Zn<sub>5</sub>HgS<sub>2</sub>Te<sub>4</sub> in P3m1, trigonal by Stillinger-Weber (force field) => shear modulus (Hill average) 23.51 GPa, Young's modulus (Hill average) 63.91 GPa, elastic constant C11 112.5 GPa, elastic constant C12 58.05 GPa, elastic constant C13 61.21 GPa, elastic constant C33 95.96 GPa
Mg<sub>2</sub>TeSe in P4/mmm, tetragonal, m/n superlattice, m = 3, n = 3 by DFT-r2SCAN => volume 23.5 Å³/atom
27R-silicon carbide by MEAM (force field) => volume 10.4 Å³/atom; vs experiment: volume 10.34 Å³/atom (27-layer polytype, diffraction)
BaRhAl2 in R-3m by HSE12s => density of states within about 0.2 eV of the Fermi level 0.661 states/eV per atom, mean Fermi velocity 5.074 10⁵ m/s
stannite Cu<sub>2</sub>HgGeS<sub>4</sub>, -2.25% [110] uniaxial strain by DFT-r2SCAN => volume 19.7 Å³/atom; vs experiment: unstrained Cu2HgGeS4 (I-42m): volume 19.84 Å³/atom (diffraction)
KScSeTe in R3m, rhombohedral by DFT-r2SCAN => formation energy -1.67 eV/atom
La<sub>2</sub>SH<sub>4</sub> in R-3m, rhombohedral, constrained to the Ac<sub>2</sub>SH<sub>4</sub> lattice by DFT-PBEsol => static dielectric constant 17.7
Be3Hg5S6Se2 in P3m1 by DFT-PBEsol => volume 21.6 Å³/atom
RbYSTe in R3m, rhombohedral by DFT-PBEsol => formation energy -1.63 eV/atom
LaCuAl6 in P4/mmm by DFT (LDA) => volume 18.5 Å³/atom
rhombohedral Ge₄SSeTe₂ in R3m, -1.5% biaxial strain in the (0001) plane by DFT-PBEsol (remark: without LO-TO splitting) => highest zone-center phonon frequency 232 cm-1
copper sulphate in I-4, tetragonal, constrained to the AgSO<sub>4</sub> lattice by DFT-PBEsol (remark: doubtful: the cells may be in different spin or electronic states, so their differences needn't come from the stated change) => lowest optical phonon at the zone centre (negative if imaginary) 127.2 cm⁻¹
Hf<sub>2</sub>ZrSe<sub>4</sub>S<sub>2</sub> in Cm, monoclinic by vdW-DF2 (remark: doubtful: it includes the strain energy of another functional's geometry) => formation energy -1.47 eV/atom
Na2ZnSiS2Se2 in Fmm2, +1.2% biaxial strain in the (010) plane by SCAN0 => calculated band gap 3.00 eV
Ba<sub>2</sub>NiGe in R3m, rhombohedral by r2SCAN+rVV10 => density of states within about 0.2 eV of the Fermi level 0.782 states/eV per atom, mean Fermi velocity 2.718 10⁵ m/s
NiPtAs4 in P21/c by DFT-r2SCAN => volume 17.0 Å³/atom